First-principles data

At the VASP (PBEsol) level, WS2, doped with 10^19.47 cm⁻³ Ta, grown at 750 °C with anion share 0.6 shows a log10 of the p-type carrier density in 1/cm³ of 18.95, an acceptor level above the valence band maximum of 0.110 eV, a base-10 logarithm of the equilibrium solubility in cm⁻³ of 20.78 and a μ − μ_sat of -0.729 eV.
At the VASP (PBE, half hole) level, the oxygen-bridged dimer NC–Si–O–Si(O)–Br at an applied strain of +1.5% shows a N 1s CLS of -1.00 eV and a right-atom Si 2p BE shift of 1.87 eV.
At the PBEsol level, LaSmThAl6 (P6mm) (remark: 4f moments left out) shows a net spin moment of 0.00 μB per atom.
According to r²SCAN, MoNb₂B₆ (P6/mmm, No. 191) has a cell volume per atom of 9.1 A^3/atom.
According to our DFT code (r2SCAN), ZnTe:As ([As] = 10^17 cm⁻³, growth temperature 1000 °C, anion share 0.2) (remark: in holes, at the solubility limit) has a common logarithm of the doping limit per cubic centimetre of 20.50.
According to r2SCAN+rVV10, sodium tetrasilicate (C2, No. 5) has a net spin moment of 0.00 μB per atom.
At the optB86b-vdW level, SnTlF₃ (R3c, No. 161) shows a net spin moment of 0.00 μB per atom.
At the r²SCAN level, a RuB₄S₄(11̄0) slab (P1, No. 1) (remark: may be polar) shows a specific surface energy of 0.70 J/m².
According to r²SCAN, Sr₃H₁₀B₂F₂ (C2/m, No. 12) has a net spin moment of 0.00 μB per atom.
According to r²SCAN, AlPtYb (Pnma, No. 62) has a ΔHf of -1.16 eV per atom.
At the r2SCAN+rVV10 level, D022 InPd₃ shows a cell volume per atom of 15.8 A^3/atom.
According to HSE06, TiCaCl₆ (R3̄, No. 148) has a calculated band gap of 3.33 eV.
According to r²SCAN, Ga3AlO6 (Cm) has a ΔHf of -2.38 eV per atom.
According to our DFT code (LDA), La on 2-plane MgS on GaP(110) has a Schottky barrier height for electrons of 1.43 eV, a log₁₀(midgap DOS) of 13.27 per eV and cm² and a work of separation W_sep of 1.44 J/m².
At the B3LYP-D3(BJ) level, HF + HCOOH (T = 280 °C, p = 15000 Pa) (remark: the pressure is the additive's, beside 1,000 Pa of HF) shows an energy of the helper-assisted saddle point on oxide of 0.23 eV.
At the r2SCAN+rVV10 level, InTl₂KCl₄ (Imm2, No. 44) shows a mass density of 5.35 g/cm3 and a cohesive energy of 3.10 eV per atom.
At the VASP (PBEsol with hybrid band edges) level, Si, doped with 10^15.1 cm⁻³ Zn, grown at 700 °C with 10^−2 bar of hydrogen, annealed at 675 °C shows a log10 of the p-type carrier density in 1/cm³ of 14.84 and a μ − μ_sat of 0.221 eV.
According to r2SCAN+rVV10, TlNa₃I₄ (Pm3̄m, No. 221) has a ΔHf of -1.25 eV per atom.
At the r²SCAN level, a ZnPdLa₂(110) slab (Fm3̄m, No. 225) shows a vacuum work function of 2.74 eV.
At the VASP (PBEsol, Makov-Payne) level, the Sn dopant in Al₂₄Ga₂₄N₄₈ under an applied strain of −2% shows a (+1/−1) charge transition level (CTL) depth of -0.159 eV, an effective correlation energy U_eff of 0.403 eV and an E_opt of 1.10 eV.
According to r2SCAN+rVV10, a Li₂RbSb(111) slab (Fm3̄m, No. 225) has a specific surface energy of 0.30 J/m².
According to r²SCAN, ScCoRa₃O₆ (Aea2, No. 41) has a ΔHf of -2.64 eV per atom.
At the learned potential, on a structure that it relaxed and DFT didn't level, a Ga₃Rh₃Ge₄(111) slab (Im3̄m, No. 229) shows a MLIP adsorption energy of C (MLIP-relaxed structure, no DFT relaxation) of 3.41 eV, a MLIP adsorption energy of CH₃ at the MLIP-relaxed geometry, without DFT relaxation of 0.27 eV and a MLIP adsorption energy of C relative to that of CH₃ (MLIP-relaxed structure, no DFT relaxation) of 3.15 eV.
According to r2SCAN+rVV10, chromium sulfide bromide (Pmmn, No. 59) (remark: the magnetic order is undecided) has a maximum local magnetic moment of 2.78 Bohr magnetons, a Js of 0.52 T and a min(E_non-FM) − EFM of 0.0 meV per magnetic atom. As measured, it has an ordered moment of 3.09 μB (orthorhombic FeOCl-type, for Cr, 1.8 K, neutron powder diffraction) and a saturation moment per atom of 0.9167 μB (orthorhombic layered van der Waals, single crystal, in a saturating field, magnetization).
At the VASP (PBEsol, Makov-Payne) level, threefold vacancy beside Ta and La in polar HfO2 at Δμ(O) = −2 eV shows a first-electron thermal trap depth below the CBM of 2.08 eV, a relaxation energy for the first trapped electron of 0.881 eV, an effective correlation energy U_eff of 0.674 eV and a binding energy Eb of 0.332 eV.
According to r2SCAN+rVV10, Hg₄SiSe₆ (Cc, No. 9) has a mass density of 7.49 g/cm3, a decomposition energy (negative if stable) of 6 meV/atom and a cohesive energy of 2.50 eV per atom.
According to r²SCAN, SrCdClF3 (P4/nmm) has a cell volume per atom of 16.2 A^3/atom.
At the G0W0 from r2SCAN level, bismuth zinc titanate (I4mm, No. 107) shows a bandgap calculated with G0W0 of 2.76 eV.
According to r²SCAN, Ir₃PaB₂ (P6/mmm, No. 191) (remark: the magnetic order is undecided) has a Js of 0.00 T, an abs(P(EF)) of 0.0 % and a min(E_non-FM) − EFM of -5 meV per magnetic atom.
According to r2SCAN+rVV10, a La₈Ca₃N₉H₂(100) slab (C2/m, No. 12) has a vacuum work function of 1.79 eV.
According to r²SCAN, Ba2OBr2 (Ibam) has an optical dielectric constant calculated with r2SCAN of 3.25.
At the r2SCAN+rVV10 level, cubic perovskite CsMgCl3 (Pm-3m) shows a mass density of 3.42 g/cm3, a decomposition energy (negative if stable) of 13 meV/atom and a cohesive energy of 3.64 eV per atom. As measured, CsMgCl3 (hexagonal, CsNiCl3 type, P63/mmc) has a density of 3.09 g/cm³ (single crystal, X-ray density).